Computed values

## VO3 (threefold site) adjacent to Sr in HfO2 with Δμ(O) = −2 eV
VASP (PBEsol, Makov-Payne) results
thermodynamic trap depth for the first electron: 0.977 eV
effective electron correlation energy U: 0.812 eV
EB: 1.79 eV

## cubic Rh7Zn4P6 [Im-3m]
DFT (r2SCAN) results
computed Eg: 0.0 eV

## monoclinic molybdenum trisulfide [P21/m]
hybrid DFT (HSE06) results
computed minimum direct band gap: 1.22 eV

## orthorhombic HfSiAs [Pnma]
DFT (r2SCAN) results
density ρ: 8.81 g cm⁻³
formation energy with respect to competing phases: 61 meV atom⁻¹
E_coh per atom: 5.34 eV per atom
total DOS at the Fermi energy: 0.39 per eV per atom

## orthorhombic LiAlGeSe4 [I222]
r2SCAN+rVV10 results
computed Eg: 1.9 eV

## orthorhombic Sr2SiSe4 [Pnma], Na incorporated on the Sr sublattice (Na_Sr)
the study of a defect (r2SCAN+rVV10, against HSE06's band edges, with one trapped carrier's self-interaction removed) results
E_form (mid-gap Fermi level, growth conditions favoring the defect): -0.06 eV

## LiBaF3 [Pm-3m]
hybrid DFT (HSE06) results
computed Eg: 8.8 eV
expt.: optical gap = 10.08 eV (single crystal, VUV absorption edge)

## AcPd [Fm-3m]
DFT (PBE) results
volume: 31 Å^3/atom

## recoiling zinc atom in −1%-strained GaP
VASP (LDA) results
minimum kinetic energy an atom needs to be displaced from its lattice site: 7.05 eV
threshold electron energy for displacement: 179 keV
Frenkel-pair formation energy EFP: 4.23 eV
return barrier: 0.308 eV

## monoclinic Nd2ZnTiO6 [P21/c], (112)-oriented surface
DFT (r2SCAN) results
surface energy: 1.2 J/m2

## MgCd3Cl8 [R-3m]
r2SCAN+rVV10 results
volume: 24 Å^3/atom

## Sn site in silica chabazite with 3 Ge atoms
r2SCAN-D4 results
H2O binding energy (BE): 81.6 kJ mol⁻¹
density ρ: 1.96 g cm⁻³
pore limiting diameter: 3.6 Å

## tetragonal YRu2P2 [I4/mmm]
DFT (PBEsol) results
density ρ: 7.69 g cm⁻³
total DOS at the Fermi energy: 0.37 per eV per atom

## Cd2Sb2O7 [Fd-3m]
DD-r2SCANH with spin-orbit coupling results
computed Eg: 3.3 eV

## LaGa2 [I41/amd], (112) surface
DFT (r2SCAN) results
surface energy: 0.9 J/m2

## trigonal LuAgTe2 [P3m1]
r2SCAN+rVV10 results
volume: 31 Å^3/atom

## Br|Si3|H at −2% strain with 19.5×10¹² electrons per cm²
DFT (r2SCAN) results
ΔEg (Stark): 28 meV
gate voltage: 1.60 V
SiO₂-equivalent thickness of the total gate capacitance: 1.41 nm

## orthorhombic Li2CdCl4 [Imma]
r2SCAN+rVV10 results
volume: 21 Å^3/atom

## orthorhombic Zn4Si2O7(OH)2·H2O [Imm2]
DFT (r2SCAN) results
magnetization M: 0.0 μ_B/atom

## trigonal Th2N2S [P-3m1]
DFT (r2SCAN) results
volume: 19 Å^3/atom

## hexagonal Ca3Mg3AlSi2 [P-62m], (11-21)-oriented surface
DFT (r2SCAN) results
remark: on the CaSi side of (11−21), nearest to Ca and Si
dissociation barrier of adsorbed H2 (r2SCAN): 0.00 eV
H2 dissociation TS energy (r2SCAN): -0.13 eV

## Si(SO4)2 [R-3c]
r2SCAN+D4 results
formation energy per atom: -1.7 eV per atom

## 60 nm Ge:As ([As] = 1×10²⁰ cm⁻³) on Ge:Ga ([Ga] = 1×10¹⁷ cm⁻³) after a 830 °C/0.012 s anneal
r2SCAN solubilities by mass action, with pair-diffusion equations results
active dopant concentration at zero depth: 3.68 10¹⁹ cm⁻³

## GaSb doped to 10^20.22 cm⁻³ with zinc and grown at 400 °C with the anion chemical potential a fraction 0.67 of the way from the anion-poor to the anion-rich limit
VASP (PBEsol with hybrid band edges) results
log10 of the hole concentration in cm⁻³: 20.22
acceptor ionization energy EA: 0.0107 eV
base-10 logarithm of the compensating charge per cubic centimeter: 16
chemical-potential supersaturation: 0.0835 eV